DFT results

HSE06@PBE gives Bi_Si in SiO2 (space group #155) (1/9 substitution) a calculated largest spacing between adjacent energy levels near the Fermi level of 3.553 eV, a calculated energy gap between occupied and unoccupied states of 1.427 eV, a total spin magnetic moment of the cell of 1 μ_B and a largest on-site spin moment of 0.130 μ_B. Measurements on undoped SiO2 (phase not stated) find a band gap of 9.0 eV (300 K).
PBE gives the (001) surface of Pt (space group Fm-3m) (9.9 Å film) a WF of 5.66 eV. In the lab, Pt (Fm-3m) shows a work function of 5.32 eV (effective work function).
r2SCAN predicts that the (110) face of metacinnabar (HgS) (12.5 Å slab) has a calculated band-gap energy of 0.71 eV. When HgS (F-43m) is measured, the optical gap is 0.54 eV (film, absorption edge from transmission and reflection).
LDA predicts that a neutral Hf-on-Al antisite in Hf2AuAl3 (space group R-3m) (24-atom cell) has a mean outward relaxation of the nearest neighbours around the defect of 0.061 Å and a displacement d_max of the most displaced host atom of 0.104 Å.
PBE gives the (100) face of Si2CGe (space group #31) (8.4 Å slab) (remark: doubtful: it includes the strain energy of another functional's geometry) a surface formation energy of 1.02 J/m².
PBE gives the (100) face of Ti2NbN3 (space group #12) (6.5 Å slab) a density of electronic states g(E) within roughly 0.2 eV on either side of the Fermi level of 0.454 states/eV per atom.
B3LYP predicts that GeSi2 (space group #156) has a calculated largest spacing between adjacent energy levels near the Fermi level of 1.331 eV and a calculated energy gap between occupied and unoccupied states of 1.331 eV.
PBE gives Ti8Mn4BeOs3 (space group Pm-3m) a volumetric mass density of 8.839 g/cm^3, an average nearest-neighbor distance of 2.613 Å, a cell length a of 6.056 Å, an average distance from Os to its 8 nearest neighbors of 2.628 Å and an average distance from Be to its 8 nearest neighbors of 2.604 Å.
PBE gives Ge_As in NaMgAs (space group #129) (1/8 substitution) an energy of substitution of 1.83 eV.
PBE+D3(BJ) gives Pt2Se3Te (space group #156) a density of electronic states g(E) within roughly 0.2 eV on either side of the Fermi level of 0.312 states/eV per atom.
PBEsol gives O substituting for N in AlBN2 (space group P-4m2) (1 in 16) (remark: doubtful: the moment doesn't fit the electron count, so bands are partly filled on this k-mesh) a total spin magnetic moment of the cell of 0.594 μ_B and a largest on-site spin moment of 0.082 μ_B.
HSE06@PBE gives W3MoS2Se6 (space group #6) a calculated largest spacing between adjacent energy levels near the Fermi level of 1.240 eV and a calculated energy gap between occupied and unoccupied states of 1.240 eV.
PBE gives Sc4GaN5 (space group #12) a cell length a of 10.46 Å, a cell parameter along the b axis of 3.167 Å, a lattice constant c of 7.738 Å, a volumetric mass density of 4.726 g/cm^3, an average nearest-neighbor distance of 2.220 Å and an average distance from Ga to its 6 nearest neighbors of 2.222 Å.
PET-OMat-S (machine-learned potential) gives Ba (space group Im-3m) a bulk modulus B of 8 GPa. When it is measured, the bulk modulus is 9.3 GPa (quoted experiment).
PBE predicts that Sn_Hf in δ-HfN (25% Sn doping) (remark: doubtful) has a density of electronic states g(E) within roughly 0.4 eV on either side of the Fermi level of 0.338 states/eV per atom.
PBE predicts that the (10-10) surface of hcp Ni (space group P63/mmc) (12.9 Å film) has a net spin moment of 0.67 μB/atom.
PBE predicts that the (10-10) face of ZnAl2 (space group #164) (7.3 Å slab) has a WF of 3.90 eV.
PBE gives a (10-11) thin film of Ti2O (thickness ≈ 11 Å, Ag substituted for the outermost Ti) an average nearest-neighbor distance of 2.088 Å, a thickness between the outermost atoms of 9.753 Å and a substituent–host NN distance in the slab of 2.672 Å.
PBE gives InGaAs2 (space group #8) a minimum distance between any two atoms of 2.494 Å.
MACE-MPA-0 (machine-learned potential) predicts that PbCdSeS (space group #119) (remark: doubtful: the cell and its end members may not have kept one structure) has a ΔE_mix vs. P4/mmm PbCdS2 and P4/mmm PbCdSe2 of 1.058 meV/atom.
rev-vdW-DF2 predicts that S_C (site 3 of 3) in Hf3Nb2C5 (space group #12) (1/15 substitution) (remark: doubtful: it includes the strain energy of another functional's geometry) has an energy of substitution of -0.30 eV.
PBE predicts that Ba2BiPbO6 (space group #12) has an E_f of -1.79 eV atom⁻¹.
PBE+D3(BJ) predicts that MnReS4 (space group #2) has a volume per atom of 16.8 Å³ per atom.
PBEsol gives In2SbAs (space group P-4m2) (remark: doubtful: the k-mesh, or the interpolation on it, may be too coarse) a G_VRH of 18.60 GPa, a polycrystalline Young's modulus (Hill) of 49.47 GPa, a VRH Poisson's ratio of 0.330, a polycrystalline longitudinal elastic wave velocity vl of 3.606 km s⁻¹, an isotropic aggregate VS of 1.816 km s⁻¹ and an elastic Debye temperature θD of 192.2 K.
r²SCAN+SOC gives the (110) face of Ti2AgCu (space group #99) (8.9 Å slab) a WF of 4.41 eV.
MACE-MPA-0 (machine-learned potential) gives V_S[0] (site 1 of 4) in ZrSn3S8 (space group #12) (relative to the pure elements, supercell of 24 atoms) (remark: doubtful: it includes the strain energy of another functional's geometry) a formation energy of 1.35 eV.
LAK predicts that Mg3Cd3Se5S (space group #157) has a volume per atom of 27.8 Å³ per atom.
r²SCAN+rVV10 gives Cu2AgSn (space group #225) a calculated band-gap energy of 0.00 eV.
HSE06@PBE predicts that Sb_Ge in GeSiO4 (space group #20) (1/4 substitution) has a calculated largest spacing between adjacent energy levels near the Fermi level of 2.438 eV, a calculated energy gap between occupied and unoccupied states of 1.754 eV, a total spin magnetic moment of the cell of 1 μ_B and a largest on-site spin moment of 0.193 μ_B.
rSCAN predicts that V_O[0] in CuCrO2 (space group #12) (relative to the pure elements, supercell of 32 atoms) (remark: doubtful: it includes the strain energy of another functional's geometry) has a formation energy of 5.06 eV.
PET-OMat-S (machine-learned potential) predicts that a neutral Ta vacancy (site 2 of 2) in Ta2WMoSe8 (space group Pmm2) (24-atom cell, from the pure elements) (remark: doubtful: it includes the strain energy of another functional's geometry) has a formation energy of 4.84 eV.
PET-OMAD-S+D3(BJ) (machine-learned potential) gives cubic BAs (space group F-43m) a polycrystalline longitudinal elastic wave velocity vl of 7.340 km s⁻¹, an isotropic aggregate VS of 4.552 km s⁻¹ and an elastic Debye temperature θD of 630.5 K. Measurements on it find a Debye temperature of 800 K (zincblende).